First-principles data

ZrTe2 in P-3m1, sheet, 5 layers
functional: PBE
work function: 4.8 eV

L10-ordered PtFe, neutral interstitial H, supercell size: 32 atoms
functional: rSCAN
remark: not the ground state
density of states within about 0.4 eV of the Fermi level: 0.636 states/eV per atom
net spin moment of the cell: 0.000 μB
largest spin moment on one atom: 3.255 μB

ordered Ta0.5Nb0.5C (11-20) in No. 166, slab thickness = 9.4 Å
functional: LDA
density of states within about 0.2 eV of the Fermi level: 0.417 states/eV per atom

ferroelectric LiNbO3 (11-20), slab thickness = 10.3 Å
functional: HSE06@PBE
ionization energy: 8.1 eV

Janus SnSSe in No. 156, atomically thin sheet, 3-layer-thick film
functional: PBE+D3(BJ)
cleavage energy: 0.4 J/m2

ordered Ge0.25Si0.75O2 in No. 65
functional: LDA
computed widest gap near the Fermi level: 3.668 eV
computed gap between filled and empty levels: 3.668 eV

scheelite-type PbWO4 in I41/a, (001) surface, 11.6 Å film
functional: LDA
mean distance to the nearest neighbour: 1.906 Å
distance between the film's outermost nuclei: 10.40 Å
shortest distance between two atoms: 1.750 Å

ordered Na0.25Li0.75NbO3 in No. 5
functional: r²SCAN
remark: doubtful
mean electron effective mass: 2.07 m_e

CaF2-type PtGa2 (110), slab thickness = 4.2 Å
functional: PBEsol
mean distance to the nearest neighbour: 2.544 Å
distance between the film's outermost nuclei: 2.163 Å
shortest distance between two atoms: 2.544 Å

NiAl4 (001) in No. 87, slab thickness = 3.9 Å
functional: PBE
mean distance to the nearest neighbour: 2.543 Å
distance between the film's outermost nuclei: 2.127 Å
shortest distance between two atoms: 2.543 Å

Ag2PdSn in No. 11
functional: SevenNet-l3i5 (machine-learned potential)
shear modulus (Hill average): 14.88 GPa
Young's modulus (Hill average): 42.30 GPa
Poisson's ratio (Hill average): 0.421
longitudinal speed of sound in a polycrystal: 3.308 km/s
transverse speed of sound in a polycrystal: 1.221 km/s
elastic Debye temperature: 156.5 K

MgMn6Ge6 in No. 191
functional: r²SCAN
density of states within about 0.4 eV of the Fermi level: 0.432 states/eV per atom
largest spin moment on one atom: 2.534 μB
lab value: ordered moment 2.02 μB (for Mn, 1.4 K, neutron powder diffraction)

RbCdHg3As3 in No. 25
functional: PBE
mean distance from Cd to its 5 nearest neighbours: 2.939 Å

Ag3CuI4 in No. 215, neutral interstitial H, 32-atom cell, chemical potentials of the pure elements
functional: PBE
formation energy: 1.4 eV

GeSiO4 in P21/c, neutral O vacancy (next to 1 Ge and 2 Si), 36-atom cell
functional: PBEsol
mean outward shift of the defect site's first shell of neighbours: -0.035 Å
largest shift of a host atom: 0.307 Å

ordered Si0.5Sn0.5 (10-10) in No. 186, 11.1 Å thick hydrogen-passivated film
functional: HSE06@PBE
electron affinity: 3.4 eV

SnO2 (0001) in No. 152, slab thickness = 6.3 Å
functional: PBE
ionization energy: 7.9 eV
lab value: SnO2 (rutile, P42/mnm): ionisation energy 8.5 eV

B2 ScRu in Pm-3m, (110) surface, 18.2 Å film
functional: PW91
work function: 4.1 eV

AuTl2 in I4/mcm, neutral C interstitial, 24-atom cell
functional: RPBE+D3
density of states within about 0.4 eV of the Fermi level: 0.405 states/eV per atom

MgBi2O6 in P42/mnm, (100) surface, 7.3 Å film
functional: r²SCAN
mean distance to the nearest neighbour: 2.041 Å
distance between the film's outermost nuclei: 6.980 Å
shortest distance between two atoms: 1.976 Å

BiSbSe3 in No. 160, Pb replacing Sb, 1 of 7 replaced
functional: PBE+D3(BJ)
lattice constant a: 4.089 Å
lattice constant c: 28.44 Å
mean distance from the doped site to its 6 nearest neighbours: 3.035 Å
change in volume per atom: 0.338 %

Mg3P2 (11-20) in No. 164, slab thickness = 6.2 Å
functional: PBE0@PBE
electron affinity: 3.4 eV

ordered Sn0.25Ge0.5Si0.25O2 in No. 3, neutral Ge monovacancy (site 2 of 2), supercell size: 24 atoms
functional: r²SCAN
net spin moment of the cell: 4 μB
largest spin moment on one atom: 0.681 μB

MgZnHg6SeSTe6 in R3m
functional: MACE-MPA-0 (machine-learned potential)
bulk modulus: 37 GPa